Computed values

r2SCAN gives the (11-20) surface of wurtzite CdS (P63mc) (10.3 Å film) an ionization potential of 6.32 eV. Experiment gives CdS (P63mc) an ionisation energy of 7.21 eV. LAK predicts that the KGaF4 (100) surface (#119) (film thickness 14.9 Å) (remark: doubtful: the result may owe much to the strain of another method's geometry) has a theoretical band gap of 5.48 eV. HSE06 predicts that substitutional Al on the Si site (AlSi) in La2Si3O9 (#176) (sublattice concentration 1/6) has a theoretical widest gap near the Fermi level of 5.608 eV, a theoretical gap between filled and empty levels of 0.317 eV, a net spin moment of the cell of 1 μB and a largest spin moment on one atom of 0.283 μB. LDA gives the (11-20) surface of Ti2TaW3 (P3m1) (4.5 Å film) a work function of 4.36 eV. HSE06@PBE gives the zinc-blende ZnSe (110) surface (film thickness 10.1 Å) a theoretical smallest direct gap of 2.628 eV. As measured, ZnSe (F-43m) has a band gap of 2.7 eV (p-type). SevenNet-l3i5 (machine-learned potential) gives a neutral Al vacancy defect (VAl) in Y3AlN4 (#215) (supercell size: 32 atoms, reference: pure elements) a defect formation energy of 5.22 eV. LDA gives orthorhombic GeS (Pnma) a theoretical smallest direct gap of 1.046 eV. When it is measured, the smallest direct gap is 1.59 eV (single crystal, 295 K, photoreflectance). PBEsol+D3(BJ) predicts that an ultrathin sheet of Ga2TeSe (#156) (3 layers thick) (remark: doubtful) has an ionization potential of 4.44 eV. PBE predicts that substitutional O on the C site (OC) in Ti2CN (#166) (with 14.3% oxygen) has a density of states within about 0.4 eV of the Fermi level of 0.325 states/eV per atom. PBEsol predicts that AgHgTeI (Pmma) has an energy of formation of -0.23 eV per atom. PBEsol gives Zr2CO (#123) a lattice constant a of 3.257 Å, a lattice constant c of 4.595 Å, a density of 7.168 g/cm³, a mean distance to the nearest neighbour of 2.297 Å and a shortest distance between two atoms of 2.297 Å. MACE-MPA-0+D3(BJ) (machine-learned potential) predicts that In2AlGaO6 (R3) has a transverse speed of sound in a polycrystal of 3.586 km/s and an elastic Debye temperature of 537.0 K. PBE predicts that the LaBiS3 (11-20) surface (#156) (film thickness 6.9 Å) has an ionization potential of 5.12 eV. PBE+rVV10L predicts that an ultrathin sheet of InAlSe2 has a hole mass (harmonic mean over directions) of 3.090 m_e. PBEsol gives SnGeSi14 (P-42m) a lattice constant a of 5.515 Å and a lattice constant c of 11.03 Å. optB88-vdW predicts that the (100) surface of PdNiInSb (Pmn21) (5.5 Å film) (remark: doubtful: it includes the strain energy of another functional's geometry) has a surface energy of 1.20 J/m². PBE gives P substituting for S (4-fold site) in PbSbS2Br (C2/m) (1 in 12) a substitution energy of 1.59 eV. HSE06 predicts that zinc-blende InP has a theoretical band gap of 1.05 eV. Experiment gives it a band gap of 1.34 eV (298 K). r2SCAN gives substitutional Cl on the O site (ClO) (next to 1 Al and 3 Ga) in Al2InGaO6 (#164) (with 16.7% chlorine) (remark: doubtful: the moment doesn't fit the electron count, so bands are partly filled on this k-mesh) a net spin moment of the cell of 0.815 μB and a largest spin moment on one atom of 0.305 μB. MACE-MPA-0 (machine-learned potential) predicts that a neutral Si interstitial in Si (Ia-3) (32-atom cell, from the pure elements) has a defect formation energy of 1.98 eV. PBE+D3 predicts that an ultrathin sheet of Ga4Te2SeS (remark: doubtful) has an electron affinity of 4.04 eV. PBE predicts that the neutral Si self-interstitial (Si_i) in SnSiC2 (#186) (supercell size: 32 atoms, reference: pure elements) has a defect formation energy of 6.22 eV. MACE-MPA-0 (machine-learned potential) predicts that TaNb3O10 (Pm) has an energy of formation of -2.73 eV per atom. PBE+D3(BJ) predicts that a neutral F interstitial (F_i) in CdZnO2 (#115) (supercell of 32 atoms) has a net spin moment of the cell of 1 μB and a largest spin moment on one atom of 0.242 μB. PBE gives the rock-salt TiN (110) surface (#225) (film thickness 10.4 Å) a density of states within about 0.2 eV of the Fermi level of 0.459 states/eV per atom. PBEsol gives substitutional Al on the Ti site (AlTi) in Ba2TiPbO6 (#99) (sublattice concentration 1/4) a lattice constant a of 5.775 Å, a lattice constant c of 4.284 Å, a mean distance from the doped site to its 5 nearest neighbours of 1.885 Å and a change in volume per atom of -0.470 %. PBEsol predicts that substitutional F on the O site (FO) (3-fold site) in InCu7O4 (#12) (sublattice concentration 1/8) has a theoretical gap between filled and empty levels of 0.000 eV. PBEsol predicts that substitutional Bi on the Mn site (BiMn) in Cr2MnO4 (#141) (sublattice concentration 1/4) (remark: doubtful: the moment doesn't fit the electron count, so bands are partly filled on this k-mesh) has a net spin moment of the cell of 9.775 μB and a largest spin moment on one atom of 4.171 μB. PBE gives a (110) film of RuAl (about 11 Å thick, with Ti for the outermost Al) a theoretical band gap of 0.00 eV. HSE06@PBE gives the (111) surface of cubic diamond (C) (H-terminated 22.6 Å slab) a theoretical smallest direct gap of 3.181 eV. In experiments on bulk C (diamond, Fd-3m), the smallest direct gap is 7.4 eV (300 K). PBE predicts that a neutral Ti vacancy defect (VTi) (site 1 of 2) in TiWTaC3 (#6) (supercell of 24 atoms) has a density of states within about 0.4 eV of the Fermi level of 0.295 states/eV per atom. r2SCAN predicts that the (110) surface of RuCoNiAl (F-43m) (4.1 Å film) has a net moment of 0.79 μB per atom.